Simulation summary

Measurements on SiC (8-layer polytype, P63mc) at ambient pressure find a volume of 10.34 Å³/atom (diffraction). With DFT-r2SCAN, we obtain for 8H-silicon carbide (at 4 GPa) a V/N of 10 Å3/atom.
With HSE06+D3(BJ), we obtain for triclinic S6SeSn4Te (P1, #1) (remark: doubtful: the cell and its end members may not have kept one structure) an enthalpy of mixing ΔH_mix from the P-1 end members Sn2S3Se and Sn2S3Te of 10.70 meV per atom.
With HSEsol, we obtain for cubic CuLiPt2 (Fm-3m, #225) (on the lattice of Pt2CuZn) a theoretical VBM–CBM gap of 0.0 eV.
With PET-OMAD-S (machine-learned potential), we obtain for W2IrCuAl2 (F222) an arithmetic mean of the Voigt and Reuss shear moduli of 70.34 GPa, a Hill-averaged Young's modulus of 190.3 GPa, a Hill-averaged Poisson ratio of 0.353, a longitudinal wave speed c_L in a polycrystal of 4.941 km/s, an aggregate shear-wave velocity V_S of 2.356 km/s and a θ_D^el of 321.4 K.
With r²SCAN+D3(BJ), we obtain for monoclinic Cl2H2KNa3O2 (Pm, #6) an average electronic part of the relative permittivity of 2.351 and a polarization-averaged long-wavelength refractive index of 1.533.
Calculations on triclinic O12Pb3Sr4Zr (P-1, #2) (-0.8% biaxial strain in the (010) plane) with DFT-r2SCAN yield an elastic strain energy of 1.351 meV per atom and a mean in-plane stress (negative in compression) of -1.889 GPa.
In the lab, unstrained SiO2 (C2/c) shows a volume of 12.67 Å³/atom (298 K, diffraction). With MACE-MPA-0 (machine-learned potential), we obtain for moganite (silicon dioxide) (C2/c, #15) (+1.5% biaxial strain in the (010) plane) a V/N of 14 Å3/atom.
With DFT-PBEsol, we obtain for MoIr7 (Fm-3m) a V/N of 14 Å3/atom.
With LAK, we obtain for BaI2 (I4/mmm) a theoretical VBM–CBM gap of 3.8 eV.
Calculations on orthorhombic Pb3Se4Sn (Cmmm, #65) with TM yield a formation enthalpy of -0.5 eV atom⁻¹.
Calculations on rhombohedral Cd3MgS2Se2 (R3m, #160) with DFT-r2SCAN yield a direction-averaged hole mass m_h (harmonic mean) of 0.417 m0.
With PET-OMat-S (machine-learned potential), we obtain for cubic La4O (Pm-3m, #221) (-2.4% biaxial strain in the (110) plane, other dimensions held) an elastic strain energy of 11.10 meV per atom and a mean in-plane stress (negative in compression) of -2.759 GPa.
With DFT-HSE06, we obtain for tetragonal AlTi2Zn (P4/mmm, #123) an incompressibility of 117 GPa.
With r²SCAN+SOC, we obtain for orthorhombic AlN4Sc2Y (Pmmm, #47) a formation enthalpy of -1.8 eV atom⁻¹.
Calculations on BeGeAs2 (I-42d) with DFT-HSE06 yield a theoretical VBM–CBM gap of 1.3 eV.
With SCAN, we obtain for rock-salt chromium monocarbide a magnetic moment per atom of 0.9 μB/atom.
With PET-OMat-S (machine-learned potential), we obtain for trigonal NaRbSb2Zn2 (P-3m1, #164) an elastic stiffness c44 of 10.32 GPa, a Hill-averaged Poisson ratio of 0.203, a longitudinal wave speed c_L in a polycrystal of 3.314 km/s, an aggregate shear-wave velocity V_S of 2.024 km/s and a θ_D^el of 212.7 K.
With SevenNet-0 (machine-learned potential), we obtain for hexagonal AsCeNi (P63/mmc, #194) a formation enthalpy of -1.1 eV atom⁻¹.
With DD-PBE0, we obtain for trigonal CdCl6PTl (P312, #149) a theoretical VBM–CBM gap of 4.1 eV.
With DFT-PBEsol, we obtain for tetragonal Cu2InO4 (I41/a, #88) a density of electronic states g(E) within roughly 0.4 eV on either side of the Fermi level of 0.463 states/eV per atom, a spin polarization around the Fermi energy of 9.24 % and a maximum local spin moment of 0.088 μB.
With DFT-PBEsol, we obtain for trigonal HfN4NbW2 (P3m1, #156) a formation enthalpy of -0.8 eV atom⁻¹.
Calculations on cubic Mn4NbPb (F-43m, #216) with DFT-HSE06 (remark: without LO-TO splitting) yield a highest Γ-point phonon frequency of 352 1/cm.
Calculations on YRh3Al2 (P6/mmm) with DFT (LDA) yield a formation enthalpy of -0.9 eV atom⁻¹.
With DFT-PBEsol, we obtain for rhombohedral Hf2SSb (R3m, #160) a (ρλ)_avg over directions of 11.77 10⁻¹⁶ Ω m², a basal-plane ρλ of 11.84 10⁻¹⁶ Ω m², a c-axis resistivity scaling figure of merit (ρ_0λ) of 11.63 10⁻¹⁶ Ω m², a Hill-averaged Poisson ratio of 0.295, a longitudinal wave speed c_L in a polycrystal of 4.436 km/s and an aggregate shear-wave velocity V_S of 2.390 km/s.